First-principles data

Task: estimate the LDA result for a sheet of 3R-NbS2 (space group R3m) (1 layer).
Answer: calculated energy gap 0.00 eV
In the lab, bulk NbS2 (2H, P63/mmc) shows a band gap of 0 eV (a metal, no gap).

Q: What does r2SCAN give for Y3AlF12 (space group Im-3m)?
A: The conduction-band effective mass is 0.63 m0.

Q: What does SevenNet-l3i5 (machine-learned potential) give for a Br-for-S substitution (8-fold site) in tetragonal potassium copper sulfide (KCu4S3) (space group No. 123) (1/12 substitution)?
A: The energy of substitution is -0.27 eV.

Q: What does PBE give for a neutral In antisite on the Al site in rhombohedral ordered Al0.75In0.25 (space group No. 166) ((111)-oriented, in-plane biaxial strain of -1.5%, supercell size 36 atoms)?
A: The average DOS within approximately ±0.4 eV of the Fermi level is 0.442 states/eV per atom.

Task: estimate the PBE+rVV10L result for the (0001) surface plane of hexagonal hafnium antimonide (Hf3Sb) (space group No. 194) (5.1 Å slab).
Answer: average DOS within approximately ±0.2 eV of the Fermi level 1.152 states/eV per atom

Task: estimate the PET-OMAD-S (machine-learned potential) result for tetragonal lead molybdenum tungsten oxide (Pb2MoWO8) (space group No. 82).
Answer: shear modulus (VRH average) 24.07 GPa, Young's modulus E in the Hill approximation 64.80 GPa, ω_max(Γ) of the simulation cell 886.9 cm-1, mixing enthalpy with respect to I41/a PbMoO4 and I41/a PbWO4 -0.027 meV atom⁻¹, ν (Hill average) 0.346 and isotropic aggregate VP 3.645 km/s

Q: What does PBEsol give for the (001) surface plane of monoclinic Li-Ag compound LiAg2 (space group No. 10) (13.8 Å slab)?
A: The average DOS within approximately ±0.2 eV of the Fermi level is 0.298 states/eV per atom.

Task: estimate the Stillinger-Weber (force field) result for orthorhombic ordered Hg0.6Zn0.4Te (space group No. 44).
Answer: shear modulus (VRH average) 16.85 GPa, Young's modulus E in the Hill approximation 45.17 GPa, ω_max(Γ) of the simulation cell 267.8 cm-1, ν (Hill average) 0.340, isotropic aggregate VP 3.101 km/s and S-wave velocity of the polycrystalline material 1.526 km/s

Task: estimate the PBEsol result for the (11-20) surface of Al2BAs3 (space group P3m1) (7.6 Å film).
Answer: average nearest-neighbor distance ⟨dNN⟩ 2.243 Å, slab thickness between the outermost nuclei 6.635 Å and closest atom–atom distance 2.044 Å

Q: What does LDA give for HfSiC2 (space group P63mc)?
A: The calculated energy gap is 0.95 eV.

Q: What does WC give for the (001) surface plane of orthorhombic molybdenum monoboride (7.7 Å slab)?
A: The average DOS within approximately ±0.2 eV of the Fermi level is 0.686 states/eV per atom.

Q: What does HSE06 give for the (110) surface of BN (space group F-43m) (7.6 Å film)?
A: The calculated lowest direct band-gap energy E_dir is 4.573 eV.
Experimentally, BN (hexagonal (layered), P63/mmc) has a smallest direct gap of 6.42 eV (film, 300 K, photocurrent excitation spectroscopy).

Q: What does HSE06@PBE give for the (10-10) surface plane of wurtzite indium(III) phosphide (space group No. 186) (14.3 Å slab)?
A: The calculated lowest direct band-gap energy E_dir is 1.715 eV.
In experiments on InP (P63mc), the band gap is 1.42 eV (nanostructure, 300 K, photoluminescence).

Task: estimate the PBE result for monoclinic magnesium aluminum nitride (Mg3Al2N4) (space group No. 15).
Answer: a-axis length 9.996 Å, cell length b 7.261 Å and lattice parameter c 5.482 Å

Task: estimate the PBEsol result for a Bi-for-Si substitution (site 2 of 2) in palladosilicide (dipalladium silicide) (11.1% Bi substitution).
Answer: a-axis length 6.617 Å, lattice parameter c 3.435 Å, mean dopant–neighbour distance over the 9 closest atoms 2.656 Å and change in cell volume per atom 4.221 %

Task: estimate the PBE result for the (110) surface plane of tetragonal Co-Ag-Al compound CoAgAl2 (space group No. 123) (6.1 Å slab).
Answer: average nearest-neighbor distance ⟨dNN⟩ 2.550 Å, slab thickness between the outermost nuclei 4.287 Å and closest atom–atom distance 2.411 Å

Task: estimate the rev-vdW-DF2 result for trigonal ordered Si0.5Ge0.375Sn0.125 (space group No. 156).
Answer: average DOS within approximately ±0.4 eV of the Fermi level 0.124 states/eV per atom

Q: What does LDA give for a neutral Sb-site vacancy in trigonal ordered GaSb0.25As0.75 (space group No. 156) (32 atoms/cell) (remark: doubtful)?
A: The cell spin magnetic moment is 0.316 Bohr magnetons and the maximum spin magnetic moment on a single atom is 0.069 Bohr magnetons.

Q: What does optB88-vdW give for zinc-blende gallium(III) nitride?
A: The V/N is 11.9 A^3/atom.
Experiment gives GaN (P63mc) a volume of 11.52 Å³/atom (diffraction).

Task: estimate the MACE-MPA-0 (machine-learned potential) result for Mn3Pd3SiGe2 (space group P-62m).
Answer: V/N 14.8 A^3/atom

Q: What does r2SCAN give for a neutral Li-on-Sn antisite in Li2AgSn (space group Fm-3m) (32-atom cell, from the pure elements)?
A: The formation energy E_f is 0.48 eV.

Q: What does PET-MAD-S 1.6 (machine-learned potential) give for a neutral Si vacancy (next to 2 Mo, 3 Nb and 4 Pd) in NbMoPd2Si2 (space group Pmn21) (24-atom cell, from the pure elements)?
A: The formation energy E_f is 2.39 eV.

Task: estimate the HSE06 result for a neutral As-on-Zn antisite in KZnAs (space group P63/mmc) (24-atom cell) (remark: doubtful: the moment doesn't fit the electron count, so bands are partly filled on this k-mesh).
Answer: calculated occupied-unoccupied gap 0.000 eV, cell spin magnetic moment 0.502 Bohr magnetons and maximum spin magnetic moment on a single atom 0.060 Bohr magnetons

Q: What does PBE give for a (110) film of RuIr (about 8 Å thick ({100} on the underlying cubic axes), with Ge for the outermost Ir)?
A: The workfunction is 4.30 eV.